Computed values

formula, space group, system, method, remark, result, observed
Ni7CoGe4Si4, Pm, +1% biaxial strain in the (010) plane, PBEsol, -, density of electronic states g(E) within roughly 0.4 eV on either side of the Fermi level 0.301 states/eV per atom; strain energy E_s 0.525 meV atom⁻¹; mean in-plane stress σ_∥ (positive = tensile) 0.573 GPa, -
NbSiC2, P3m1, -, rev-vdW-DF2, -, density of electronic states g(E) within roughly 0.4 eV on either side of the Fermi level 0.254 states/eV per atom, -
MoBaP2O8, C2/m, -, revTPSS, doubtful, density of electronic states g(E) within roughly 0.4 eV on either side of the Fermi level 0.225 states/eV per atom; spin polarization P close to the Fermi level 99.95 %, -
Al4In2N5P, P3m1, -0.5% biaxial strain in the (0001) plane, PBE, -, density of electronic states g(E) within roughly 0.4 eV on either side of the Fermi level 0.046 states/eV per atom, -
inverse trirutile WCr2O6, P42/mnm, no spin, r2SCAN, -, density of electronic states g(E) within roughly 0.4 eV on either side of the Fermi level 0.689 states/eV per atom, -
Bi3Zn6BrCl2, P31m, -, rVV10, -, density of electronic states g(E) within roughly 0.4 eV on either side of the Fermi level 0.210 states/eV per atom, -
CrMo2N3, R-3, -, r2SCAN, doubtful, density of electronic states g(E) within roughly 0.4 eV on either side of the Fermi level 0.372 states/eV per atom; spin polarization P close to the Fermi level 10.66 %; maximum spin magnetic moment on a single atom 2.154 Bohr magnetons, -
Mo3TaS8, P-6m2, +4.5% biaxial strain in the (0001) plane, r2SCAN, -, density of electronic states g(E) within roughly 0.4 eV on either side of the Fermi level 0.193 states/eV per atom, -
RuCoNi2Si8, Cmmm, +2.25% biaxial strain in the (001) plane, PBE, -, density of electronic states g(E) within roughly 0.4 eV on either side of the Fermi level 0.282 states/eV per atom; strain energy E_s 8.743 meV atom⁻¹; mean in-plane stress σ_∥ (positive = tensile) 4.631 GPa, -
GeBiGa3Te7, P3m1, "+1.5% biaxial strain in the (0001) plane, other dimensions held", r2SCAN+rVV10, "doubtful: the average over energy may be far from the value at the Fermi level itself, and can even change the other way", density of electronic states g(E) within roughly 0.4 eV on either side of the Fermi level 0.289 states/eV per atom, -
Zr2CN, R-3m, -, PBEsol, -, density of electronic states g(E) within roughly 0.4 eV on either side of the Fermi level 0.252 states/eV per atom; energy relative to the P-3m1 ordering -25.64 meV atom⁻¹, -
NiCo8Fe2Mn, Cmm2, -2.4% biaxial strain in the (001) plane, PBE, -, density of electronic states g(E) within roughly 0.4 eV on either side of the Fermi level 1.196 states/eV per atom; spin polarization P close to the Fermi level -40.01 %; maximum spin magnetic moment on a single atom 2.752 Bohr magnetons; mean in-plane stress σ_∥ (positive = tensile) -6.136 GPa, -
In3NAsSb, P3m1, -, revPBE+D3(BJ), -, density of electronic states g(E) within roughly 0.4 eV on either side of the Fermi level 0.144 states/eV per atom, -
palladium monoselenide, P42/m, -1% uniaxial strain along [100], PBE, -, density of electronic states g(E) within roughly 0.4 eV on either side of the Fermi level 0.216 states/eV per atom, -
MoPd6Si6, P6/mmm, -, PBE, -, density of electronic states g(E) within roughly 0.4 eV on either side of the Fermi level 0.441 states/eV per atom, -
Mo3NbN4, C2/m, -, LDA, -, density of electronic states g(E) within roughly 0.4 eV on either side of the Fermi level 0.448 states/eV per atom, -
NiPd4Pt3Si8, Pm, -, LDA, -, density of electronic states g(E) within roughly 0.4 eV on either side of the Fermi level 0.259 states/eV per atom, -
Co5Ag6Au, P3m1, on the lattice of Co5Ag6Cu, PBE, -, density of electronic states g(E) within roughly 0.4 eV on either side of the Fermi level 0.769 states/eV per atom; spin polarization P close to the Fermi level -61.79 %; maximum spin magnetic moment on a single atom 1.850 Bohr magnetons, -
Ni3Co2Si10, I4/mmm, "-4.5% biaxial strain in the (001) plane, other dimensions held", r2SCAN, -, density of electronic states g(E) within roughly 0.4 eV on either side of the Fermi level 0.139 states/eV per atom; strain energy E_s 74.70 meV atom⁻¹; mean in-plane stress σ_∥ (positive = tensile) -23.51 GPa, -
Al6Cu2PdMn3, P2/m, at 4.5 GPa, PBE, -, density of electronic states g(E) within roughly 0.4 eV on either side of the Fermi level 0.437 states/eV per atom; spin polarization P close to the Fermi level -22.42 %; maximum spin magnetic moment on a single atom 2.052 Bohr magnetons, -
L10 MnPd, P4/mmm, -, PW91, -, density of electronic states g(E) within roughly 0.4 eV on either side of the Fermi level 0.479 states/eV per atom; maximum spin magnetic moment on a single atom 3.702 Bohr magnetons, "MnPd (CuAuI type, P4/mmm): ordered moment = 4.4 μB (for Mn, 298 K, neutron diffraction)"
Ti2ZrHfGe4Si4, C222, -, LDA, -, density of electronic states g(E) within roughly 0.4 eV on either side of the Fermi level 0.367 states/eV per atom, -
VNb4Ta3N8, Cm, -, PBEsol, -, density of electronic states g(E) within roughly 0.4 eV on either side of the Fermi level 0.125 states/eV per atom, -
NiNd2O4, Fmmm, -, PBEsol, -, density of electronic states g(E) within roughly 0.4 eV on either side of the Fermi level 1.427 states/eV per atom; maximum spin magnetic moment on a single atom 2.913 Bohr magnetons, "NiNd2O4 (low-temperature tetragonal (LTT) Ruddlesden-Popper, P42/ncm): ordered moment = 3.2 μB (powder, for Nd, 1.5 K, earlier experiment)"
Sn4SSe7, P3m1, on the lattice of Mo4SSe7, PBE+D3(BJ), doubtful, density of electronic states g(E) within roughly 0.4 eV on either side of the Fermi level 0.635 states/eV per atom, -
Ru3WO8, Cmmm, -, WC, -, density of electronic states g(E) within roughly 0.4 eV on either side of the Fermi level 0.508 states/eV per atom, -
Nb2HfN3, C2/m, -, PBE, -, density of electronic states g(E) within roughly 0.4 eV on either side of the Fermi level 0.362 states/eV per atom, -
Ti4GeSi7, C2, -, WC, -, density of electronic states g(E) within roughly 0.4 eV on either side of the Fermi level 0.359 states/eV per atom, -
W2NbTa, P2/m, -, r2SCAN, -, density of electronic states g(E) within roughly 0.4 eV on either side of the Fermi level 0.685 states/eV per atom, -
Si7C3Ge4, R3m, -, revTPSS, -, density of electronic states g(E) within roughly 0.4 eV on either side of the Fermi level 0.134 states/eV per atom, -
VNbTa2Ti2C6, Amm2, -4.5% uniaxial strain along [001], r2SCAN, -, density of electronic states g(E) within roughly 0.4 eV on either side of the Fermi level 0.371 states/eV per atom; strain energy E_s 44.82 meV atom⁻¹; applied uniaxial stress (σ > 0 for tension) -32.63 GPa, -
Sn, P4/nmm, -, LDA, doubtful: this method may have relaxed the cell to another structure than the given one, density of electronic states g(E) within roughly 0.4 eV on either side of the Fermi level 0.524 states/eV per atom, -